Q: What does GFN1-xTB (tight binding) give for Al7P6Sb (Cm) (+0.75% uniaxial strain along [010])?
A: The volume is 22 Å³ per atom.

Task: estimate the PBEsol result for ZrAuAl (Imma).
Answer: density 9.903 g/cm³, mean distance to the nearest neighbour 2.778 Å, lattice constant a 5.292 Å, lattice constant b 5.398 Å, lattice constant c 7.400 Å and mean distance from the Au site to its 6 nearest neighbours 2.663 Å

Task: estimate the r2SCAN-L result for C54 TiGe2 (Fddd).
Answer: volume 16 Å³ per atom
As measured, it has a volume of 15.97 Å³/atom (diffraction).

Q: What does r2SCAN give for Pt2SSe (P-4m2)?
A: The energy of formation is -0.4 eV per atom.

Q: What does HSE06 give for Ag2CeN2 (P-3m1) (+2.4% biaxial strain in the (0001) plane, other dimensions held) (remark: doubtful)?
A: The calculated smallest direct gap is 0.952 eV.

Task: estimate the r2SCAN+rVV10 result for Ni12AlSb3 (P4/mmm).
Answer: energy of formation -0.2 eV per atom

Task: estimate the r2SCAN+D3(BJ) result for Pt3NiS8 (R-3m) (+2.4% biaxial strain in the (10-10) plane).
Answer: energy relative to the unstrained cell 6.972 meV/atom and mean in-plane stress, positive in tension 2.449 GPa

Q: What does LDA give for C6Br6 (P21/c)?
A: The calculated smallest direct gap is 2.273 eV.

Q: What does WC give for Cu2ZnY2S5 (Cm) (remark: doubtful: it includes the strain energy of another functional's geometry)?
A: The energy of formation is -1.1 eV per atom.

Q: What does PET-OMat-S (machine-learned potential) give for V2TiSi2C5 (P3m1)?
A: The bulk modulus is 186 GPa.

Task: estimate the HSE06 result for SrSnO3 (Imma) (-1% biaxial strain in the (100) plane).
Answer: longest distance from O to its first shell of neighbours 2.050 Å and strain normal to the (100) plane 0.689 %

Task: estimate the GFN1-xTB (tight binding) result for Mo2S3 (P21/m) (remark: doubtful: it relaxed to a cell whose proportions differ from the given one's by over 8%).
Answer: density of states within about 0.2 eV of the Fermi level 0.278 states/eV per atom

Q: What does PBEsol give for L12 CrPt3 (Pm-3m)?
A: The elastic Debye temperature is 341.0 K.

Q: What does PET-OMAD-S (machine-learned potential) give for Y3Ni2Ag3 (P-62m) (-1% biaxial strain in the (0001) plane)?
A: The volume is 19 Å³ per atom.

Q: What does HSE06 give for CdZn2SeTe2 (P3m1)?
A: The volume is 29 Å³ per atom.

Task: estimate the BLYP result for anti-La2O3-type Mg3N2 (+1.5% biaxial strain in the (11-20) plane).
Answer: hole mass (harmonic mean over directions) 0.405 m_e, energy relative to the unstrained cell 3.044 meV/atom and mean in-plane stress, positive in tension 2.666 GPa

Q: What does LAK give for C5H5NTe3 (P-1)?
A: The mean electron mass is 1.08 electron masses.

Q: What does PBEsol give for Cu2ZnSnS4 (I-42m)?
A: The volume is 19 Å³ per atom.
Experimentally, Cu2ZnSnS4 (I-4) has a volume of 20.02 Å³/atom (293 K, diffraction).

Q: What does PBEsol give for Ag4In3Sn3 (P3m1)?
A: The density of states within about 0.2 eV of the Fermi level is 0.329 states/eV per atom.

Task: estimate the PBEsol result for Mg7SnO8 (R-3m).
Answer: mean electron mass 0.76 electron masses

Q: What does PBEsol give for CoPt2Cu (P4/mmm)?
A: The net moment is 0.6 μB per atom.

Task: estimate the r2SCAN+D3(BJ) result for C18H4F4N4O4 (P-1).
Answer: volume 11 Å³ per atom

Q: What does HISS give for YScTi2V2Ir4 (C222) (-4.5% biaxial strain in the (001) plane)?
A: The calculated band gap is 0.0 eV.

Task: estimate the HSE06 result for MgCd3SeTe3 (Cm).
Answer: volume 33 Å³ per atom